{"formula": "ordered Rb₀.₈Na₀.₂NbO₃", "sg": "No. 6", "xc": "HSEsol", "calculated E_g (with SOC) [eV]": 3.40, "ρ_calc [g cm⁻³]": 5.48, "signed distance to the hull of all other phases (positive above) [meV per atom]": 36}
{"formula": "Hf₂ScSb", "sg": "No. 82", "xc": "r2SCAN, with independent particles", "k_film(365 nm)": 2.10, "film n at 365 nm": 2.53}
{"formula": "Co(C₆H₆O₂N₄S)₂(NO₃)₂", "sg": "No. 2", "xc": "r²SCAN", "K_0 [GPa]": 12}
{"formula": "Al₃ZnZr₂", "sg": "No. 166", "xc": "r2SCAN+rVV10, for the best-conducting or the mean polarisation", "remark": "above a zero of ε1 at 0.52 eV that is too damped to count", "lowest plasmon energy for the most conductive or the average polarisation [eV]": 16.24}
{"formula": "Ti6Sn2O", "sg": "I4/mmm", "case": "no spin", "xc": "r²SCAN", "V/N [Å^3/atom]": 15.9}
{"formula": "AuK₄Cs₅", "sg": "No. 139", "xc": "r²SCAN", "remark": "the magnetic order is undecided", "net magnetic moment μ [μB per atom]": 0.03}
{"formula": "ZnCuAgSiTe₄(110) slab", "sg": "No. 82", "xc": "r²SCAN", "surface energy per unit area [J/m^2]": 0.47}
{"formula": "spinel Sc₂CdS₄", "case": "gap: HSE06, wavelength: 589, thickness: 500", "xc": "r²SCAN", "calculated Kane energy at the minimum direct band gap [eV]": 1.08}
{"formula": "NbO₂I", "sg": "No. 62", "xc": "Boltzmann equation in r2SCAN+D4", "ratio of coherence conductivity κ_c to total lattice thermal conductivity κ_L at 300 K (BTE with the r2SCAN functional) [%]": 1.94, "mean κ_lat at T = 300 K obtained by solving the phonon Boltzmann equation with r2SCAN force constants [W/m-K]": 8.18, "mean relative phonon linewidth at 300 K (dispersion-corrected r2SCAN) [%]": 1.6, "r2SCAN BTE phonon thermal conductivity κ_ph in the direction of poorest heat conduction at 300 K [W/m-K]": 1.11, "r2SCAN+rVV10 anisotropy ratio (max/min) of the lattice thermal conductivity at 300 K": 10.61}
{"formula": "alpha-PtNa₂O₃", "sg": "No. 15", "xc": "AMSET (on r2SCAN's bands)", "electron drift mobility in the photodiode [cm²/(V s)]": 6.7, "photodiode hole mobility μ_h [cm²/(V s)]": 3.9}
{"formula": "Mg4Te3Se", "sg": "P-4m2", "xc": "r2SCAN+rVV10", "hydrostatic charge constant (d_h) [pC/N]": 0.0, "maximum shear-mode piezoelectric charge coefficient [pC/N]": 9.1, "k²_max (thickness-shear mode) [%]": 2.4}
{"formula": "MgCu₂SiSe₄", "sg": "No. 31", "xc": "DD-RSH-CAM with spin-orbit coupling", "calculated DD-RSH-CAM direct–fundamental gap difference E_g,dir − E_g [eV]": 0.00}
{"formula": "potassium tetraselenotungstate (K₂WSe₄)", "sg": "No. 62", "xc": "a photodiode's simulation (drift-diffusion, with HSE06's gap and carriers and r2SCAN+rVV10's spectrum)", "remark": "for evenly absorbed light, since the calculation absorbs none", "bandwidth (BW) as a photodiode [GHz]": 2.52, "saturation current density J_sat [A/cm²]": 932.5}
{"formula": "ordered Mg₀.₂₅Cd₀.₇₅Te", "sg": "No. 215", "xc": "r2SCAN+rVV10", "net magnetic moment μ [μB per atom]": 0.00}
{"formula": "zircon-type ScVO4", "sg": "I41/amd", "experiment": "bulk modulus 178 GPa (zircon, 300 K, high-pressure powder XRD)", "xc": "r2SCAN+U", "K_0 [GPa]": 165}
{"formula": "Ba₃Ge₂Sb₄", "sg": "No. 14", "xc": "r²SCAN", "r2SCAN electronic dielectric constant": 12.06}
{"formula": "Cu₃CsO₂", "sg": "No. 164", "xc": "TASK", "calculated bandgap energy [eV]": 2.33}
{"formula": "SbSe₂", "sg": "No. 12", "case": "carriers: holes, level: amset, length: 16, thickness: 5, oxide: 1, gates: 2, supply: 0.7, off: -8, permittivity: 11.1", "xc": "a transistor's simulation (drift-diffusion, with an input set by hand)", "remark": "with a chosen input", "on-state current of the p-type transistor [μA/μm]": 1053, "SS of the p-type device [mV per decade]": 68, "PMOS DIBL [mV/V]": 46}
{"formula": "Ga₃Co₂Mn", "sg": "No. 123", "xc": "r²SCAN", "shear modulus of elasticity [GPa]": 64, "tensile modulus [GPa]": 164}
{"formula": "PdBa₂Ge₃", "sg": "No. 69", "xc": "r²SCAN", "ρ_calc [g cm⁻³]": 6.10, "signed distance to the hull of all other phases (positive above) [meV per atom]": -10, "atomization energy per atom [eV per atom]": 4.04, "density of states at the Fermi level [per eV per atom]": 0.54}
{"formula": "In₂GeS", "sg": "No. 122", "xc": "r²SCAN", "V/N [Å^3/atom]": 27.8}
{"formula": "Be₂MgTe₃", "sg": "No. 9", "xc": "r²SCAN", "shear modulus of elasticity [GPa]": 27, "tensile modulus [GPa]": 69}
{"formula": "BiAgPd₃", "sg": "No. 11", "case": "gap: HSE06, wavelength: 193, period: 100, width: 30, height: 150", "xc": "Meep, on r2SCAN+rVV10", "WGP ER (λ = 193 nm) [dB]": 16.6, "transmission of the wire grid at 193 nm [%]": 26}
{"formula": "Ga₆PdBa", "sg": "No. 123", "xc": "r²SCAN", "r2SCAN London penetration depth λ_L in the clean limit, including any SOC correction [nm]": 46, "clean-limit coherence length (r2SCAN, with any SOC correction) [nm]": 1123, "r2SCAN λ⟨ω²⟩ with spin-orbit correction where applied [meV²]": 103, "r2SCAN logarithmically averaged phonon energy ħω_log, with the spin-orbit coupling correction if any [meV]": 11.7}
{"formula": "ZnScGaO4", "sg": "R3m", "xc": "r²SCAN", "degree of cancellation of the positive thermal expansivity contribution by negative-γ phonon modes at T = 300 K (r2SCAN meta-GGA) [%]": 13, "fully quasi-harmonic mean linear thermal expansivity at T = 300 K computed with r2SCAN [×10⁻⁶ K⁻¹]": 5.6}
{"formula": "rock-salt lanthanum monotelluride", "sg": "No. 225", "xc": "r²SCAN", "net magnetic moment μ [μB per atom]": 0.00}
{"formula": "Cu6Ag", "sg": "Immm", "case": "(110) surface", "xc": "r²SCAN", "surface energy per unit area [J/m^2]": 1.38}
{"formula": "La2GdO3", "sg": "P-3m1", "xc": "r²SCAN", "K_0 [GPa]": 135}
{"formula": "PbNaF₃", "sg": "No. 161", "xc": "HSE06", "calculated bandgap energy [eV]": 5.74}
{"formula": "Sc₂Y", "sg": "No. 166", "xc": "r²SCAN", "maximum magnetic moment on an individual atom [μB]": 0.38, "net magnetization [T]": 0.00, "absolute spin polarisation at the Fermi level [%]": 0.00, "lowest energy among non-FM spin configurations, referenced to FM [meV per magnetic atom]": -26}
{"formula": "CdAg₂GeTe₄", "sg": "No. 82", "xc": "Boltzmann equation in r2SCAN+rVV10", "ratio of coherence conductivity κ_c to total lattice thermal conductivity κ_L at 300 K (BTE with the r2SCAN functional) [%]": 11.76, "anisotropy factor κ_lat(max)/κ_lat(min) at T = 300 K from the BTE with the r2SCAN meta-GGA": 1.07, "r2SCAN BTE phonon thermal conductivity κ_ph in the direction of poorest heat conduction at 300 K [W/m-K]": 0.80, "average frequency-normalised phonon linewidth at 300 K (Boltzmann transport, r2SCAN) [%]": 5.38, "mean κ_lat at T = 300 K obtained by solving the phonon Boltzmann equation with r2SCAN force constants [W/m-K]": 0.83}
{"formula": "Co3Se4", "sg": "C2/m", "case": "gap: HSE06, wavelength: 365, period: 100, width: 30, height: 150", "xc": "Meep, on r2SCAN+rVV10", "WGP ER (λ = 365 nm) [dB]": 22.4, "transmission of the wire grid at 365 nm [%]": 65}